{"compound": "RbY3Ag2Te6", "space_group": "C2/m, #12", "method": "r2SCAN+rVV10", "cell volume per atom [A^3/atom]": 34.8}
{"compound": "C11H9F3N4O7S", "space_group": "P-1, #2", "method": "r2SCAN+rVV10", "cell volume per atom [A^3/atom]": 10.2}
{"compound": "ordered CoGa0.25Al0.75", "space_group": "Pmmm, #47", "method": "DFT-r2SCAN", "cell volume per atom [A^3/atom]": 11.4}
{"compound": "CoNiRhPt", "space_group": "I-4m2, #119", "method": "DFT-r2SCAN", "cell volume per atom [A^3/atom]": 12.9}
{"compound": "NbPt6Zn", "space_group": "P4/mmm, #123", "method": "DFT-r2SCAN", "cell volume per atom [A^3/atom]": 15.2}
{"compound": "ZnBe2Cl6", "space_group": "C2/c, #15", "method": "DFT-r2SCAN", "cell volume per atom [A^3/atom]": 22.8}
{"compound": "CsCr(AsO4)2", "space_group": "C2/m, #12", "method": "r2SCAN+U", "cell volume per atom [A^3/atom]": 16.0}
{"compound": "Te2O3F3", "space_group": "R-3, #148", "method": "r2SCAN+rVV10", "cell volume per atom [A^3/atom]": 14.9}
{"compound": "RbAg2Br4", "space_group": "P42/mmc, #131", "method": "r2SCAN+rVV10", "cell volume per atom [A^3/atom]": 35.3}
{"compound": "SrLaPd4", "space_group": "F-43m, #216", "method": "DFT-r2SCAN", "cell volume per atom [A^3/atom]": 20.1}
{"compound": "La2Ag4Zn3In", "space_group": "P-4m2, #115", "method": "DFT-r2SCAN", "cell volume per atom [A^3/atom]": 21.8}
{"compound": "C16H16CdO10S", "space_group": "C2, #5", "expt.": "volume 10.08 Å³/atom (295 K, diffraction)", "method": "r2SCAN+rVV10", "cell volume per atom [A^3/atom]": 9.6}